First-principles data

| Compound | Symmetry | Case | Functional | V/N [Å^3/atom] | experimental value |
|---|---|---|---|---|---|
| rock salt tantalum carbide | Fm-3m | - | DFT-PBE | 11.1 | volume 11.04 Å³/atom (diffraction) |
| Mg3Zn5S8 | Pm | - | DFT-PBE | 22.3 | - |
| In2AsSb | P-4m2 | - | vdW-DF-cx | 32.3 | - |
| mercuric bromide | P4_2/nmc | - | PET-OMAD-S+D3(BJ) (machine-learned potential) | 30.3 | HgBr2 (Cmc21): volume 32.73 Å³/atom (diffraction) |
| CoTi2 | Fm-3m | - | optB88-vdW | 16.1 | CoTi2 (Fd-3m): volume 12.70 Å³/atom (diffraction) |
| KAgTe | P4/nmm | uniaxial strain ∥ [100]: +0.5% | DFT-PBE | 31.6 | - |
| CdV2N2O10 | Fdd2 | - | PBE+U | 10.2 | - |
| HfZr2TiO8 | Cm | at 12 gigapascals | DFT-PBE | 12.9 | - |